Simulation summary

Formula	Symmetry	Case	Theory	Remark	Result	experiment
RuCd2C6N6	P-31m	-	HSE06 hybrid DFT	-	a-axis lattice constant 6.397 Å; unit cell dimension c 6.599 Å	-
orthorhombic Zn4S3Te	Amm2, orthorhombic	substitutional phosphorus on the tellurium site, 1/4 substitution	r2SCAN meta-GGA	-	computed largest Eg near the Fermi energy 1.197 eV; computed occupied-unoccupied gap 0.000 eV	-
orthorhombic SrNiF4	Cmc21, orthorhombic	(010) surface, film thickness 7.2 Å	DFT-LDA	not the ground state	E_vac − E_VBM 5.4 eV	-
La2Pt2Au	P4/mbm	(100) surface, 11.5 Å film	HSE06 hybrid DFT	-	electron work function 3.0 eV	-
orthorhombic GaB2As2Sb	Imm2, orthorhombic	(100) surface, film thickness 7.1 Å	r2SCAN+SOC	doubtful: it includes the strain energy of another functional's geometry	E_surf 0.7 J m-2	-
SrCo2Sb2	I4/mmm	(101) surface, 4.0 Å film	HISS	doubtful	magnetic moment per atom 0.8 μ_B/atom	-
orthorhombic RbNaCuAs	Ama2, orthorhombic	-	GGA-PBEsol	-	CBM effective mass 0.26 m_e	-
orthorhombic Hf3Ni4Ge2Si2	Immm, orthorhombic	-	AM05	-	electronic density of states near the Fermi level (within about 0.4 eV) 0.376 states/eV per atom	-
monoclinic SnSb3Te6	Cm, monoclinic	-	r2SCAN+D3(BJ)	-	electronic density of states near the Fermi level (within about 0.2 eV) 0.328 states/eV per atom	-
monoclinic In2AlGa2As4Sb	Cm, monoclinic	-	HSE06 hybrid DFT	-	enthalpy of formation -0.4 eV/atom	-
SrLa4Ag5	-	thin (110)-oriented layer, thickness ≈ 8 Å, Zn substituted for the outermost Ag	HSE06 hybrid DFT	-	electronic density of states near the Fermi level (within about 0.2 eV) 0.929 states/eV per atom	-
orthorhombic Cd2ZnS2Te	Imm2, orthorhombic	(100) surface, film thickness 4.1 Å	HSE06 hybrid DFT	-	mean distance to the closest neighbouring atom 2.413 Å; extent of the slab's atomic coordinates along the surface normal 4.809 Å; separation of the closest pair of atoms 2.248 Å	-
Ga5N2P3	Cm	neutral Ga vacancy (site 4 of 5), 30-atom cell, from the pure elements	PET-OMat-S (machine-learned potential)	-	defect formation energy 3.7 eV	-
monoclinic BaSr2Zn3O6	C2, monoclinic	-	rigid-ion Morse (force field)	-	S-wave velocity of the polycrystalline material 2.277 km/s; Debye temperature derived from elastic moduli 303.1 K	-
orthorhombic Fe5Pt2PdNi2	Pmmm, orthorhombic	-	r2SCAN meta-GGA	doubtful: it includes the strain energy of another functional's geometry	enthalpy of formation -0.2 eV/atom	-
Mg4Rh5Zn	P4/mmm	(110) surface, 4.3 Å film	rev-vdW-DF2	-	electron work function 4.2 eV	-
tetragonal diplatinum silicide	I4/mmm, tetragonal	substitutional cadmium on the silicon site, 1/8 substitution	HSE06 hybrid DFT	doubtful: it includes the strain energy of another functional's geometry	substitution energy E_sub 2.4 eV	-
VW5Mo6	Immm	(001) surface, 13.3 Å film	PET-OMAD-S (machine-learned potential)	-	E_surf 3.2 J m-2	-
Cr23C6-type Fe23B6	Fm-3m	C substituting for B, 1 in 6	GGA-PBEsol	doubtful	electronic density of states near the Fermi level (within about 0.4 eV) 0.913 states/eV per atom; net spin magnetic moment per cell 46.8 μ_B	-
orthorhombic ZrTiSi4	Pmma, orthorhombic	-	r2SCAN meta-GGA	-	enthalpy of formation -0.6 eV/atom	-
rhombohedral RhTeS2	R-3m, rhombohedral	(11-20) surface, film thickness 7.1 Å	GAM	-	electronic density of states near the Fermi level (within about 0.2 eV) 0.340 states/eV per atom	-
Zr2BTe	P63/mmc	neutral B vacancy, 32-atom cell	HSE06 hybrid DFT	-	electronic density of states near the Fermi level (within about 0.4 eV) 0.339 states/eV per atom	-
molybdenum trioxide-II	P21/m, monoclinic	substitutional cadmium on the molybdenum site, 1/8 substitution	RS-DDH	doubtful	computed largest Eg near the Fermi energy 2.240 eV	undoped MoO3 (orthorhombic alpha-MoO3, Pnma): band gap = 3.2 eV
NiAu4Cu3Sn4	Pmmm	neutral Sn interstitial, 24-atom cell, from the pure elements	PET-OMAD-S (machine-learned potential)	doubtful: a label or description may not fit the structure that was computed	defect formation energy 2.1 eV	-
orthorhombic TiPdP	Pnma, orthorhombic	(001) surface, film thickness 7.3 Å	GGA-PBEsol	-	mean distance to the closest neighbouring atom 2.435 Å; extent of the slab's atomic coordinates along the surface normal 5.783 Å; separation of the closest pair of atoms 2.386 Å	-
rhombohedral MgPtO3	R3c, rhombohedral	substitutional copper on the magnesium site, 1/8 substitution	DD-RSH-CAM	doubtful	computed largest Eg near the Fermi energy 2.957 eV	-
tetragonal silver zinc phosphate	I-4, tetragonal	(100) surface, film thickness 5.1 Å	HSEsol	-	electron affinity (EA) 4.0 eV	-
orthorhombic TaPt2Si3	Pmc21, orthorhombic	(110) surface, film thickness 10.0 Å	r2SCAN meta-GGA	-	E_surf 1.9 J m-2	-
tetragonal Zr3TiN4	I4/mmm, tetragonal	(100) surface, film thickness 9.0 Å	r2SCAN+SOC	-	computed band-gap energy 0.0 eV	-
rhombohedral Zr2ZnN	R-3m, rhombohedral	substitutional tin on the zirconium site, 1/14 substitution	PET-MAD-S 1.6 (machine-learned potential)	-	substitution energy E_sub 1.6 eV	-
Ir5Rh	Amm2	-	PET-OMat-S (machine-learned potential)	-	V/N 14 Å³/atom	-
tetragonal YbFe4Ge2	P42/mnm, tetragonal	-	PET-OMat-S (machine-learned potential)	-	enthalpy of formation -0.3 eV/atom	-